DFT results

* NbSTe (space group P$\bar{6}$m2): r2SCAN+D3(BJ) V/N 23 Å3/atom
* ordered AlP$_{0.5}$As$_{0.5}$ (space group R3m), (0001)-plane biaxial strain: +1.5%: PBEsol out-of-plane strain ε$_⊥$ for the (0001) orientation -0.803 %
* ordered Cd$_{0.2}$Hg$_{0.8}$Te (space group Imm2): Stillinger-Weber (force field) (remark: without LO-TO splitting) highest phonon wavenumber at q = 0 (without LO–TO splitting) 192 cm⁻¹ [expt.: Cd0.2Hg0.8Te (alloy, F-43m): highest zone-centre phonon = 152 cm⁻¹ (film, 300 K, far-infrared reflectivity)]
* Cu$_2$CoSnS$_4$ (space group Fmm2), +1% strain applied along the [001] axis: PBE net magnetic moment μ 0.0 μB per atom
* Sn$_5$Si$_9$ (space group R3m), -1.2% strain applied along the [11$\bar{2}$0] axis: PBE V/N 25 Å3/atom
* W$_2$MoVS$_8$ (space group Pmm2): rSCAN (remark: doubtful: it includes the strain energy of another functional's geometry) formation energy from the elements -0.9 eV atom⁻¹
* MgGeN$_2$ (space group P3m1), (0001)-plane biaxial strain: -0.5%: GW (G₀W₀@PBE) calculated energy gap 1.4 eV [expt.: MgGeN2 (Pna21): band gap = 4.28 eV (film, optical transmittance)]
* ordered Ba$_{0.5}$Ca$_{0.5}$ZrO$_3$ (space group P4/mmm), using the BaSrZr$_2$O$_6$ cell parameters: PBE0@PBE calculated energy gap 5.8 eV
* BiTaSe4 (space group P-6m2), -3% biaxial strain in the (0001) plane: rev-vdW-DF2 density of states within about 0.2 eV of the Fermi energy 0.803 states/eV per atom
* Sc2In2YN5 (space group R3m): PET-OMat-S (machine-learned potential) minimum optical phonon frequency ω$_{min}$ at the Γ point (imaginary modes negative) 77.10 cm⁻¹
* TaNbSe$_5$ (space group Amm2): PBEsol V/N 28 Å3/atom
* B2 LiAu: MS2 calculated energy gap 0.0 eV
* Zr$_5$C$_2$N$_3$ (space group R$\bar{3}$m), (0001)-plane biaxial strain: -2.25%: PBE V/N 12 Å3/atom
* NaGe$_2$ (space group P$\bar{3}$m1): PBE formation energy from the elements 0.0 eV atom⁻¹
* CSiO4 (space group I41md): SevenNet-l3i5 (machine-learned potential) minimum optical phonon frequency ω$_{min}$ at the Γ point (imaginary modes negative) 172.7 cm⁻¹
* Li$_2$HgSn (space group F$\bar{4}$3m): PET-MAD-S 1.6 (machine-learned potential) formation energy from the elements -0.3 eV atom⁻¹
* Zr$_2$TiPdSi$_4$ (space group Pm): PET-MAD-S 1.6 (machine-learned potential) V/N 17 Å3/atom
* In$_2$AlSb$_3$ (space group P3m1): PBE V/N 34 Å3/atom
* ordered W$_{0.75}$Mo$_{0.25}$Se$_2$ (space group P$\bar{6}$m2), +3% strain applied along the [11$\bar{2}$0] axis: rev-vdW-DF2 hole eff. mass (directional harmonic avg.) 0.885 mₑ, E$_{strained}$ − E$_{unstrained}$ 9.202 meV per atom, σ (uniaxial, tension positive) 4.683 GPa
* ZnCd$_2$F$_2$Br$_4$ (space group P4/mmm): PBEsol formation energy from the elements -1.2 eV atom⁻¹
* ordered Sn$_{0.5}$Ge$_{0.25}$Si$_{0.25}$ (space group Pmm2): GFN1-xTB (tight binding) V/N 28 Å3/atom
* LaNiZn$_2$ (space group Cmmm), +1.2% strain applied along the [010] axis: PBEsol lattice constant a 4.121 Å, b 18.41 Å, c-axis length 3.959 Å, mass density 7.262 g/cc, mean distance to the closest neighbouring atom 2.612 Å, shortest La nearest-neighbour distance 3.083 Å
* Ga$_2$AlAs$_2$Sb (space group P3m1): r2SCAN+rVV10 (remark: without LO-TO splitting) highest phonon wavenumber at q = 0 (without LO–TO splitting) 364 cm⁻¹
* Ni6Si2Ge (space group P-6), at 10 GPa: LDA density of states within about 0.2 eV of the Fermi energy 0.344 states/eV per atom